DFT results

Pt3TeS5, neutral S vacancy (site 3 of 5) in a sheet, 27-atom cell / GFN1-xTB (tight binding) / calculated max. energy gap near E_F: 0.239 eV / calculated energy gap between occupied and unoccupied states: 0.239 eV
Ge₂As₂Te₅ [P-3m1, no. 164] / rVV10 / calculated max. energy gap near E_F: 0.298 eV / calculated energy gap between occupied and unoccupied states: 0.298 eV
chalcopyrite CuInTe₂, Bi substituting for Te, 5% Bi / DFT-HSE06 / calculated max. energy gap near E_F: 0.743 eV / calculated energy gap between occupied and unoccupied states: 0.000 eV; vs observed: undoped CuInTe2 (chalcopyrite, I-42d): band gap 0.95 eV (298 K)
Cu4Ga3AlSe8 [P1] / DFT-PBEsol / calculated max. energy gap near E_F: 0.309 eV / calculated energy gap between occupied and unoccupied states: 0.309 eV
SrPbSn₂O₆ [Imm2, no. 44], neutral vacant O site (site 2 of 3), 30-atom cell / DD-r2SCANH / calculated max. energy gap near E_F: 2.288 eV / calculated energy gap between occupied and unoccupied states: 2.288 eV
Ba₃UAgS₆ [R-3c, no. 167], Pa substituting for U, 1 in 4 / HLE16 (remark: doubtful) / calculated max. energy gap near E_F: 0.760 eV
MgPbSnSe₃ [P3m1, no. 156], neutral antisite Mg on the Sn sublattice, 54-atom cell / evGW0@PBEsol / calculated max. energy gap near E_F: 0.630 eV / calculated energy gap between occupied and unoccupied states: 0.630 eV
Chevrel-phase Mo₃Te₄ / DFT-HSE06 / calculated max. energy gap near E_F: 0.963 eV; vs observed: band gap 0 eV (hR15, a metal, no gap)
TlSbP₂S₆ [P2₁, no. 4] / AM05 / calculated max. energy gap near E_F: 2.157 eV / calculated energy gap between occupied and unoccupied states: 2.157 eV; vs observed: band gap 2.34 eV (powder, diffuse reflectance)
Cd5Hg2Se7 [P1], neutral Hg-on-Cd antisite (site 3 of 5), 28-atom cell / DFT-HSE06 / calculated max. energy gap near E_F: 0.860 eV / calculated energy gap between occupied and unoccupied states: 0.860 eV
wurtzite GaP [P6₃mc, no. 186], Li substituting for Ga, 1 in 18 / DFT-HSE06 / calculated max. energy gap near E_F: 2.008 eV / calculated energy gap between occupied and unoccupied states: 0.000 eV; vs observed: GaP (wurtzite, P63mc): band gap 2.13 eV (nanostructure, 4 K)
Cs₂Na₃LiAs₂ [Pm, no. 6] / DFT-HSE06 / calculated max. energy gap near E_F: 0.852 eV / calculated energy gap between occupied and unoccupied states: 0.852 eV